Simulation summary

crystal	symmetry	system	observed	functional	remark	result
Ba4O3F2	C2/m, #12	-	-	PET-OMAD-S (machine-learned potential)	without LO-TO splitting	top zone-centre optical mode 360 cm⁻¹
ordered Cd0.5Hg0.5S	I-42d, #122	+1.5% biaxial strain in the (100) plane	-	r2SCAN-L	-	computed band gap 0.4 eV
YGaAl3N5	Imm2, #44	+0.5% biaxial strain in the (100) plane	-	SevenNet-l3i5 (machine-learned potential)	-	atomic volume 12 Å³ per atom
ZrTiZn	P4/mmm, #123	-	-	DFT (PBEsol)	-	min. optical phonon freq. at Γ (imag. as negative) 101.5 cm⁻¹
ZrNi4Zn	F-43m	-	-	DFT (PBEsol)	-	D(E) averaged from about 0.2 eV below to about 0.2 eV above EF 0.614 states/eV per atom; direction-averaged Drude plasma frequency 2.757 eV; orientationally averaged ρλ figure of merit 17.50 10⁻¹⁶ Ω m²
HfSn2Se6	R-3, #148	-	-	r2SCAN+D3(BJ)	-	lattice parameter a 6.610 Å; c lattice constant 18.81 Å; mass per unit volume 6.227 g/cm^3; ⟨dNN⟩ 2.700 Å; mean separation ⟨d⟩ between tin and its 6 closest neighbors 2.708 Å
SrMgCuGa	R3m, #160	-	-	DFT (PBEsol)	-	product of resistivity and electron mean free path in the ab plane 11.38 10⁻¹⁶ Ω m²; ρ0λ along c 24.73 10⁻¹⁶ Ω m²; isotropic Poisson ratio (VRH) 0.270; polycrystalline P-wave velocity 3.964 km/s; transverse elastic wave velocity in the polycrystal 2.225 km/s; Debye temperature derived from elastic moduli 256.5 K
CoRh2Au	I-4m2, #119	-	-	DFT (PBEsol)	-	polycrystalline P-wave velocity 5.023 km/s; transverse elastic wave velocity in the polycrystal 2.623 km/s; Debye temperature derived from elastic moduli 364.7 K
TiAu5	Cmmm	at 10 GPa	-	EAM (force field)	-	atomic volume 16 Å³ per atom
Mg4TeS3	Cm	-	-	HSE06 hybrid DFT	-	computed band gap 2.8 eV
BeCd4Se2Te3	Cm, #8	-	-	PBE0	without LO-TO splitting	top zone-centre optical mode 476 cm⁻¹
RuB2-type OsB2	-	+1% biaxial strain in the (001) plane	unstrained OsB2 (Pmmn): volume = 9.14 Å³/atom (diffraction)	HSE06 hybrid DFT	-	atomic volume 9 Å³ per atom
B19 WIr	Pmma	-0.75% biaxial strain in the (010) plane	-	SevenNet-0 (machine-learned potential)	without LO-TO splitting	top zone-centre optical mode 160 cm⁻¹
YHfCu	P4/nmm, #129	-	-	r2SCAN meta-GGA	-	mass per unit volume 8.251 g/cm^3; ⟨dNN⟩ 2.680 Å; lattice parameter a 4.476 Å; c lattice constant 6.648 Å; avg. NN distance at the Hf site (4 neighbors) 2.667 Å
In2GaAsPSb	Cm	-	-	HISS	-	atomic volume 27 Å³ per atom
ordered In0.5Al0.5S0.5Te0.5	Pm, #6	-1% biaxial strain in the (001) plane	-	HSE06 hybrid DFT	-	computed direct band gap 1.968 eV
NiAs-type MgSe	P63/mmc, #194	-	-	r2SCAN meta-GGA	without LO-TO splitting	top zone-centre optical mode 374 cm⁻¹
ordered MgBe2Se0.5S2.5	P1, #1	-	-	DFT (PBEsol)	-	reciprocal of the direction-averaged inverse hole effective mass 0.578 m0; Voigt–Reuss–Hill shear modulus 38.05 GPa; Young's modulus (Voigt–Reuss–Hill average) 98.15 GPa; highest Gamma-point phonon wavenumber of the calculated cell 566.0 cm⁻¹; ΔE_mix vs. Cc MgBe2Se3 and Cc MgBe2S3 3.371 meV per atom; isotropic Poisson ratio (VRH) 0.290
YCuNiB2C	I-4m2	-	-	r2SCAN meta-GGA	-	resistivity ρ at 300 K 31 uOhm cm
Ag2GeSeTe	P21/m, #11	-	-	DFT (PBEsol)	-	compression modulus 44 GPa
YRuZn2	I4/mmm, #139	-	-	DFT (PBEsol)	-	heat of formation -0.3 eV per atom
ordered MgSe0.5Te0.5	P3m1, #156	at 6 GPa	-	r2SCAN meta-GGA	-	atomic volume 27 Å³ per atom
ordered Sc0.5Al0.5N	P-4m2, #115	-	-	DFT (PBEsol)	-	computed band gap 2.1 eV
K2Li2ZrSe4	C222	-	-	DFT (PBEsol)	-	mean clamped-ion dielectric constant 4.291; mean long-wavelength refractive index 2.071